{"formula": "(010)-oriented Rb2HOBr surface", "sg": "P21/m, monoclinic", "case": "d_slab = 4.4 Å", "xc": "HISS", "electron affinity [eV]": 1.22}
{"formula": "HfSi", "sg": "C2/c, monoclinic", "xc": "SevenNet-0 (machine-learned potential)", "volume per atom [A^3/atom]": 17.2, "observed": "HfSi (Pnma): volume = 16.97 Å³/atom (diffraction)"}
{"formula": "Ga7As5Sb2", "sg": "Cm, monoclinic", "xc": "HSE06", "computed largest spacing between adjacent energy levels near the Fermi level [eV]": 0.309, "computed HOMO-LUMO gap [eV]": 0.309}
{"formula": "Re3W2S6Se4", "sg": "Cm, monoclinic", "xc": "r2SCAN+D3(BJ)", "theoretical density [g/cm3]": 8.417, "average distance from each atom to its closest neighbor [Å]": 2.413, "unit-cell edge length a [Å]": 15.74, "cell length b [Å]": 3.168, "unit-cell parameter c [Å]": 11.37, "lattice angle β of the conventional cell [°]": 92.74}
{"formula": "Pd4La2P3", "sg": "I-4m2, tetragonal", "xc": "MACE-MPA-0 (machine-learned potential)", "single-crystal elastic constant C44 [GPa]": 31.79, "Poisson's ratio from the Hill-averaged bulk and shear moduli": 0.350, "longitudinal wave speed cL in a polycrystal [km s⁻¹]": 4.546, "transverse acoustic velocity vT in polycrystalline form [km s⁻¹]": 2.184, "ΘD (elastic) [K]": 273.5}
{"formula": "(100)-oriented CsHSe surface", "sg": "P21/m, monoclinic", "case": "d_slab = 9.5 Å", "xc": "LDA", "remark": "doubtful: it includes the strain energy of another functional's geometry", "surface energy per unit area [J/m2]": 0.20}
{"formula": "SnCuAg2", "sg": "P4/mmm, tetragonal", "case": "neutral Cu on the Sn site, 32-atom supercell, referenced to the pure elements", "xc": "optB88-vdW", "remark": "doubtful: it includes the strain energy of another functional's geometry", "formation energy [eV]": -0.52}
{"formula": "(10-11)-oriented NiPd2Ge4 surface", "sg": "R-3m, rhombohedral", "case": "d_slab = 9.9 Å", "xc": "r2SCAN+rVV10", "remark": "doubtful: it includes the strain energy of another functional's geometry", "surface energy per unit area [J/m2]": 1.07}